[PET-OMAD-S (machine-learned potential)] Hf5Zr2N7 (hafnium zirconium nitride) (space group C2/m, #12), ε_biax = -1% in the (010) plane: total energy per atom referenced to zero strain = 3.741 meV per atom, direction-averaged in-plane stress σip (positive for tension) = -5.200 GPa
[DFT-LDA] 2H-aluminium nitride: a = 3.095 Å, c = 4.953 Å, D_calc = 3.313 g/cc, mean NN distance = 1.880 Å; vs experiment: a = 3.111, c = 4.979 Å (wurtzite), density 3.25 g/cm³ (hexagonal, 293 K)
[GFN1-xTB (tight binding)] SnSi5 (tin silicide) (space group P3m1, #156), ε_biax = +0.5% in the (0001) plane: total energy per atom referenced to zero strain = 0.522 meV per atom, direction-averaged in-plane stress σip (positive for tension) = 0.734 GPa
[GGA-PBEsol] TlGaSSe, sheet: mean NN distance = 2.527 Å, height difference Δz between the highest and lowest atoms = 5.050 Å, a = 3.831 Å, avg. NN distance at the Tl site (4 neighbors) = 2.577 Å
[GGA-PBE] GeNi2O4 (space group I-42m, #121), at the lattice parameters of GeCu2O4 (remark: doubtful): net magnetic moment μ = 0.02 μB per atom
[SevenNet-l3i5 (machine-learned potential)] clinoenstatite (magnesium metasilicate) (space group P21/c, #14), ε_biax = +1.6% in the (010) plane: total energy per atom referenced to zero strain = 3.475 meV per atom, direction-averaged in-plane stress σip (positive for tension) = 3.110 GPa
[GGA-PBEsol] cubic zinc(II) sulfide: Poisson's ratio from the Hill-averaged bulk and shear moduli = 0.309, longitudinal wave speed cL in a polycrystal = 5.460 km s⁻¹, polycrystalline transverse sound velocity = 2.870 km s⁻¹, ΘD (elastic) = 356.7 K; vs experiment: Poisson's ratio 0.28 (multispectral grade), longitudinal speed of sound 5.51 km/s (β), transverse speed of sound 2.78 km/s (from the shear modulus and density), Debye temperature 315 K (cubic, 300 K)
[LDA+U] LiBiV4O12 (lithium bismuth vanadium oxide) (space group P-1, #2), external pressure of 7.5 GPa: volume per atom = 10.6 A^3/atom
[GGA-PBE] intermetallic FeCoNi2 (space group Pmm2, #25): mean density of states in a window of roughly ±0.2 eV centred on EF = 1.024 states/eV per atom, avg. Fermi velocity vF = 2.639 10⁵ m/s, spin polarization near EF = -70.29 %, largest atomic spin magnetic moment = 2.779 μ_B
[GGA-PBE] Sc2InGaO6 (space group R3): calculated minimum direct band gap = 3.328 eV
[GGA-PBEsol] CoPdSi2 (cobalt palladium silicide) (space group P21, #4): volume per atom = 12.2 A^3/atom
[SCAN] gamma′-Fe4C (space group Pm-3m): calculated energy band gap = 0.00 eV